DFT results

crystal, symmetry, system, method, remark, result, experiment
NbSe2, P42/mnm, at 2.5 GPa, DFT (r2SCAN), -, theoretical band gap 0.00 eV, "NbSe2 (trigonal prismatic polymorph) at ambient pressure: band gap 0 eV (a metal, no gap)"
Ba2CrSbO6, Fm-3m, -, DFT (PBEsol), without LO-TO splitting, highest phonon wavenumber at q = 0 (without LO–TO splitting) 720 1/cm, -
Ba3SrCa2S6, Cm, -, DFT (PBEsol), -, directionally averaged hole effective mass (harmonic mean) 0.558 m_e; Hill-averaged shear modulus G_H 30.01 GPa; aggregate Young's modulus Y (VRH) 75.32 GPa; maximum zone-centre vibrational frequency of the computational cell 275.2 1/cm; enthalpy of mixing ΔH_mix from the P-3m1 end members Ba2CaS3 and Sr2CaS3 6.449 meV atom⁻¹; VRH Poisson's ratio 0.255, -
MoW3, P4/mmm, -, HISS, -, atomic volume 15.6 Å³ per atom, -
Pt2Au3, R-3m, +2% biaxial strain in the (0001) plane, optB86b-vdW, -, theoretical band gap 0.00 eV, -
Mg2CuSn, F-43m, -, DFT (PBEsol), -, formation energy per atom 0.04 eV atom⁻¹, -
MgZnS2, I-42d, -, hybrid DFT (HSE06), -, theoretical band gap 3.94 eV, -
Cs2LiMoF6, Fm-3m, -, Hartree-Fock, -, theoretical band gap 14.44 eV, -
N, P63/mmc, "+4.5% uniaxial strain along [11-20], other dimensions held", HSE06+D3, -, min. optical phonon freq. at Γ (imag. as negative) -43.09 1/cm, -
ZnSiN2, R3m, -, CAM-B3LYP, -, theoretical band gap 5.39 eV, -
Cd3Mg2Se5, R3m, +1.2% shear strain between [1-100] and [11-20], PET-OMat-S+D3(BJ) (machine-learned potential), -, E_strained − E_unstrained 0.221 meV atom⁻¹; shear stress 0.205 GPa, -
LiBeP, P4/nmm, -0.75% uniaxial strain along [001], PET-OMAD-S (machine-learned potential), -, atomic volume 12.7 Å³ per atom, unstrained LiBeP (P4/nmm): volume 13.15 Å³/atom (diffraction)
CaNiCN, P4/nmm, -, DFT (r2SCAN), -, density of states within about 0.2 eV of the Fermi energy 0.307 states/eV per atom, -
Pt2Mo-type MoNi2, Immm, -, hybrid DFT (HSE06), -, density of states within about 0.2 eV of the Fermi energy 0.445 states/eV per atom; average Fermi velocity 6.130 10⁵ m/s, -
In2BNSb2, Cm, -, DFT (r2SCAN), -, volumetric mass density 6.252 g/cm3; ⟨d_NN⟩ 2.044 angstrom; cell length a 12.88 angstrom; b lattice parameter 3.889 angstrom; c-axis lattice parameter 5.769 angstrom; conventional unit cell angle β 113.7 degrees, -
Lu3C2, P-3m1, -, PET-MAD-S 1.6 (machine-learned potential), -, min. optical phonon freq. at Γ (imag. as negative) 74.95 1/cm, -
Nb2Ni3Co, R-3m, -, DFT (r2SCAN), -, incompressibility 236 GPa, -
Zr2S, P-3m1, -, DFT (r2SCAN), -, formation energy per atom -1.27 eV atom⁻¹, -
MgCdTe2, R3m, -, DFT (PBEsol), -, theoretical band gap 1.28 eV, -
MgCdZnO3, P3m1, +0.75% uniaxial strain along [1-100], MACE-MPA-0 (machine-learned potential), -, atomic volume 13.8 Å³ per atom, -
Cu2CdSiS4, Pc, -, PET-OMat-S (machine-learned potential), -, incompressibility 71 GPa, -
ScCu2Ga3, P6/mmm, -, hybrid DFT (HSE06), -, atomic volume 15.7 Å³ per atom, -
SrMgCo2Si2, P-3m1, -, r2SCAN+rVV10, -, atomic volume 17.1 Å³ per atom, -
stannite-type Cu2HgSnS4, -, -, hybrid DFT (HSE06), -, theoretical band gap 0.74 eV, "band gap 0.9 eV (powder, diffuse reflectance)"